{"formula": "zinc-blende AlP", "sg": "F-43m", "case": "(110) surface, 7.7 Å film", "xc": "PBEsol+D3(BJ)", "ionization potential [eV]": 6.00}
{"formula": "trigonal ordered GaTe₀.₅Se₀.₅", "sg": "#164", "case": "sheet, 3-layer", "xc": "vdW-DF-cx", "remark": "doubtful", "ionization potential [eV]": 5.22}
{"formula": "rhombohedral AlGaO₃(112̄0) surface", "sg": "#148", "case": "9.9 Å thick film", "xc": "DFT-r2SCAN", "ionization potential [eV]": 7.33}
{"formula": "monoclinic GeTi₂O₆(001) surface", "sg": "#5", "case": "11.9 Å thick film", "xc": "DFT-PBE", "ionization potential [eV]": 7.01}
{"formula": "monoclinic ordered MoTe₁.₅S₀.₅", "sg": "#8", "case": "sheet, 3-layer", "xc": "rVV10", "remark": "doubtful", "ionization potential [eV]": 4.06}
{"formula": "CaGaGeH", "sg": "P3m1", "case": "(11-20) surface, 10.4 Å film", "xc": "HSE06@PBE", "ionization potential [eV]": 4.29}
{"formula": "zuktamrurite (FeP₂)", "case": "(010) slab, 16.8 Å thick film", "xc": "LAK", "remark": "doubtful", "ionization potential [eV]": 5.54}
{"formula": "trigonal YLaO₃(112̄0) surface", "sg": "#156", "case": "5.7 Å thick film", "xc": "HSE06@PBE", "ionization potential [eV]": 5.01}
{"formula": "3R-MoS₂", "case": "sheet, layer number N = 1", "xc": "SCAN", "ionization potential [eV]": 6.18, "experimental value": "MoS2 (2H monolayer, P63/mmc): ionisation energy = 6.02 eV (monolayer, UPS)"}
{"formula": "rhombohedral MgLiH₃(112̄0) surface", "sg": "#161", "case": "9.9 Å thick film", "xc": "DFT-PBE", "ionization potential [eV]": 5.40}
{"formula": "orthorhombic ordered In₀.₆Ga₀.₄P₀.₂As₀.₈(100) surface", "sg": "#44", "case": "4.2 Å thick film", "xc": "DFT (LDA)", "ionization potential [eV]": 5.20}
{"formula": "Sc2GaN3", "sg": "I4/mmm", "case": "(001) surface, 19.7 Å film", "xc": "DFT (LDA)", "ionization potential [eV]": 3.88}
{"formula": "rhombohedral C", "sg": "#166", "case": "sheet, 2-layer", "xc": "PW91", "ionization potential [eV]": 4.31, "experimental value": "C (graphene, P6/mmm): ionisation energy = 4.6 eV (monolayer)"}
{"formula": "rhombohedral CsGeCl₃(112̄0) surface", "case": "3.9 Å thick film", "xc": "DFT-PBEsol", "ionization potential [eV]": 5.70}
{"formula": "trigonal ordered In₀.₅Ga₀.₅Sb₀.₅As₀.₅(112̄0) surface", "sg": "#156", "case": "4.3 Å thick film", "xc": "DFT (LDA)", "ionization potential [eV]": 5.33}
{"formula": "monoclinic Sc₄YN₅(100) surface", "sg": "#12", "case": "14.1 Å thick film", "xc": "DFT-PBE", "ionization potential [eV]": 3.81}
{"formula": "trigonal NiTeSe(112̄0) surface", "sg": "#156", "case": "3.7 Å thick film", "xc": "DFT-PBEsol", "ionization potential [eV]": 4.37}
{"formula": "InGaSb2", "sg": "P3m1", "case": "(11-20) surface, 8.9 Å film", "xc": "DFT-PBE", "ionization potential [eV]": 4.74}
{"formula": "Bi2Sb2S3Te3", "sg": "C2/m", "case": "sheet, 1 layer", "xc": "PBE+D3(BJ)", "ionization potential [eV]": 5.41}
{"formula": "hexagonal BN", "sg": "#187", "case": "sheet, 4-layer", "xc": "DFT-PBE", "remark": "doubtful", "ionization potential [eV]": 5.83}
{"formula": "tetragonal ZrO₂(100) surface", "case": "3.6 Å thick film", "xc": "RPBE", "ionization potential [eV]": 5.76}
{"formula": "ordered PbS₀.₅Se₀.₅", "case": "sheet", "xc": "DFT-r2SCAN", "remark": "doubtful", "ionization potential [eV]": 4.50}
{"formula": "Ta2O5", "sg": "Cmmm", "case": "(110) surface, 11.1 Å film", "xc": "DFT-PBE", "ionization potential [eV]": 6.47}
{"formula": "orthorhombic Zr₂MgO₅(001) surface", "sg": "#63", "case": "15.6 Å thick film", "xc": "DFT-PBEsol", "ionization potential [eV]": 5.40}
{"formula": "rhombohedral YKS₂(112̄0) surface", "sg": "#166", "case": "6.1 Å thick film", "xc": "DFT-PBE", "ionization potential [eV]": 4.28}
{"formula": "rhombohedral ordered In₀.₅Ga₀.₅P₀.₅As₀.₅(112̄0) surface", "sg": "#160", "case": "4.0 Å thick film", "xc": "WC", "ionization potential [eV]": 5.28}
{"formula": "rhombohedral Sb₂SSeTe", "sg": "#160", "case": "sheet, layer number N = 1", "xc": "HSE06@PBE", "remark": "doubtful", "ionization potential [eV]": 5.70}
{"formula": "Al2AsSb", "sg": "R3m", "case": "(11-20) surface, 4.2 Å film", "xc": "LAK", "ionization potential [eV]": 5.59}
{"formula": "hexagonal CdTe(112̄0) surface", "sg": "#186", "case": "4.6 Å thick film", "xc": "PBEsol+D3", "ionization potential [eV]": 5.50, "experimental value": "CdTe (phase not stated): ionisation energy = 5.78 eV (p-type, quoted as hole affinity)"}
{"formula": "monoclinic Ga₂S₃(010) surface", "case": "9.5 Å thick film", "xc": "DFT (LDA)", "ionization potential [eV]": 6.31}
{"formula": "Ga4AlP5", "sg": "R3m", "case": "(11-20) surface, 3.8 Å film", "xc": "vdW-DF-cx", "ionization potential [eV]": 5.51}
{"formula": "rhombohedral ordered Zn₀.₅Hg₀.₅Te(112̄0) surface", "sg": "#160", "case": "9.1 Å thick film", "xc": "DFT-PBE", "ionization potential [eV]": 5.13}